First-principles data

DFT-PBEsol gives CuScSn2O6 (Amm2) an atomic volume of 13.1 Å³ per atom. DFT-PBE predicts that CuIr (P-6m2) has an atomic volume of 13.5 Å³ per atom. r2SCAN+D4 gives LiBeN (P21/c) an atomic volume of 8.3 Å³ per atom. In the lab, it shows a volume of 8.58 Å³/atom (diffraction). DFT-PBEsol predicts that CdGa2S4 (Fd-3m) (+2.4% uniaxial strain along [001], other dimensions held) (remark: doubtful) has a directional harmonic mean hole mass ⟨1/mh*⟩⁻¹ of 0.683 m_0. In the lab, unstrained CdGa2S4 (I-4) shows a hole mass of 0.59 m_e (single crystal, 10 K, analysis of measured exciton spectra). MACE-MPA-0 (machine-learned potential) predicts that ScNbS4 (I-4) has a bulk elastic modulus of 13 GPa. DFT-PBEsol gives Al2B2N3As (Pmm2) (at 4 GPa) an effective mass of electrons of 0.24 m_0. DFT (LDA) gives CrVAs2Cl2 (P-6m2) (+1% uniaxial strain along [11-20], other dimensions held) (remark: doubtful) a magnetic moment per atom of 0.07 μB per atom. optB86b-vdW gives famatinite Ga0.75Al0.25As (+1.5% biaxial strain in the (100) plane) a computed E_gap of 0.56 eV. In experiments on Ga0.75Al0.25As (alloy, F-43m), the band gap is 1.81 eV (film, 300 K, direct, reflectivity). HSE03 predicts that ordered SrTi0.5Zr0.5O3 (P4/mmm) has a computed direct gap Eg,dir of 3.676 eV. DFT-PBEsol predicts that Hf2CP (R-3m) has an E_f of -1.18 eV/atom. DFT-PBE gives monoclinic ZrO2 (+2.25% biaxial strain in the (001) plane) an atomic volume of 12.2 Å³ per atom. Experiment gives unstrained ZrO2 (P21/c) a volume of 11.73 Å³/atom (298 K, diffraction). DFT (LDA) gives Ta2Si (I4/mcm) (+2% biaxial strain in the (100) plane) a min. optical phonon freq. at Γ (imag. as negative) of 97.74 cm⁻¹.